First-principles data

rSCAN run on lutetium indium nitride (LuInN2) (P3m1), at the lattice parameters of ScInN2 finished: computed bandgap = 1.6 eV
GW (G0W0@PBE) run on intermetallic HfZrNi2Sn2 (R3m) finished: computed bandgap = 0.8 eV
PBEsol run on B-niobium pentoxide, under uniaxial strain of +2% in the [010] direction finished: computed bandgap = 2.4 eV; vs experiment: unstrained Nb2O5 (amorphous): band gap = 3.4 eV
HSE06@PBE run on hexagonal zinc sulfide finished: computed bandgap = 3.2 eV; vs experiment: band gap = 3.91 eV (2H, 2 K, gap at Gamma)
PBE0@PBE run on BaSrZrSnO6 (P4/nmm) finished: computed bandgap = 6.9 eV
PBEsol run on BiNiO3 (R3c), +0.8% biaxial strain in the (0001) plane finished: computed bandgap = 0.0 eV; vs experiment: unstrained BiNiO3 (triclinic distorted perovskite, P-1): band gap = 1.1 eV (powder, soft X-ray emission and absorption)
PBEsol run on AgBiSeTe (R3m), biaxial ε∥ = +1.2%, (11-20) plane finished: computed bandgap = 0.4 eV
PBE run on ilmenite-type nickel titanate, under uniaxial strain of -1.2% in the [1-100] direction finished: computed bandgap = 1.0 eV
PBE run on tantalum tin selenide (TaSnSe4), free-standing 2D crystal, isotropic in-plane strain of +1% finished: computed bandgap = 0.0 eV
LDA run on zirconium titanium nitride (ZrTi5N6) (C2/m), [100] axis strained by +1.5%, remaining dimensions unchanged finished: computed bandgap = 0.0 eV
GW (G0W0@PBE) run on silicon carbide (P3m1) finished: computed bandgap = 2.6 eV; vs experiment: SiC (phase not stated): band gap = 2.86 eV (298 K, one of two polymorphs)
LAK run on BiScSe2Te (R3m), on the lattice of BiGaSe2Te finished: computed bandgap = 0.9 eV